Calculated properties

| Formula | Space group | Theory | Remark | Heat of formation [eV per atom] | observed |
|---|---|---|---|---|---|
| Cd2Hg4S3Se3 | P3m1 | PBEsol | - | -0.31 | - |
| CaH2 | P4_2/mnm | HSE06 | - | -0.50 | CaH2 (orthorhombic, Pnma): formation enthalpy = -188.7 kJ/mol (298 K) |
| BaB2PbO6 | R-3 | LDA | - | -2.49 | - |
| HfTa2Pt2S10 | C2/m | r²SCAN+D3(BJ) | - | -1.02 | - |
| V2Ni7 | C2/m | BLYP | doubtful: it includes the strain energy of another functional's geometry | -0.07 | - |
| Nb2Ta2S7Te | Pm | rVV10 | - | -1.05 | - |
| Ba2HfSe4 | I4/mmm | LDA | doubtful: it includes the strain energy of another functional's geometry | -1.86 | - |
| TiTaFeRh | F-43m | r²SCAN+rVV10 | - | -0.35 | - |
| PoAsBr | P3m1 | RPA@r²SCAN | - | -0.28 | - |
| IrPtAg3Al5 | P4mm | LDA | doubtful: it includes the strain energy of another functional's geometry | -0.43 | - |
| PbMg5Se4Te2 | P3m1 | PBEsol+D3 | doubtful: it includes the strain energy of another functional's geometry | -0.92 | - |
| Cu3NS4 | I-42m | r²SCAN+D3(BJ) | - | 0.12 | - |
| In5Sb3S3 | Pmm2 | WC | doubtful: it includes the strain energy of another functional's geometry | -0.24 | - |
| V2AlC MAX phase | P6_3/mmc | vdW-DF-cx | doubtful: it includes the strain energy of another functional's geometry | -0.59 | formation enthalpy = -188 kJ/mol (give or take 0.037, at 298 K, from a reaction's equilibrium temperature) |
| K2AgYb3S6 | C2/m | SevenNet-l3i5 (machine-learned potential) | doubtful: it relaxed to a cell whose proportions differ from the given one's by over 8% | -1.19 | - |
| ScRhPtSn | I-4m2 | RPA@r²SCAN | - | -0.94 | - |
| AgBiTe2 | P4/mmm | LDA | - | -0.01 | - |
| GeSi5C2 | Pm | r2SCAN | doubtful: it includes the strain energy of another functional's geometry | 0.37 | - |
| CuAlSTe | P1 | vdW-DF-cx | doubtful: it includes the strain energy of another functional's geometry | -0.47 | - |
| GaB2Sb3 | Imm2 | PET-MAD-S 1.6 (machine-learned potential) | - | 0.21 | - |
| 1T-TiTe2 | P-3m1 | RPA@r²SCAN | - | -0.78 | formation enthalpy = -50.9 kcal/mol |
| ZrAuIn | P-43m | SCAN | doubtful: it includes the strain energy of another functional's geometry | -0.50 | - |
| Ga4AsBi3 | P-43m | r2SCAN | - | -0.09 | - |
| BiSbSe3 | Cc | PBEsol | - | -0.23 | - |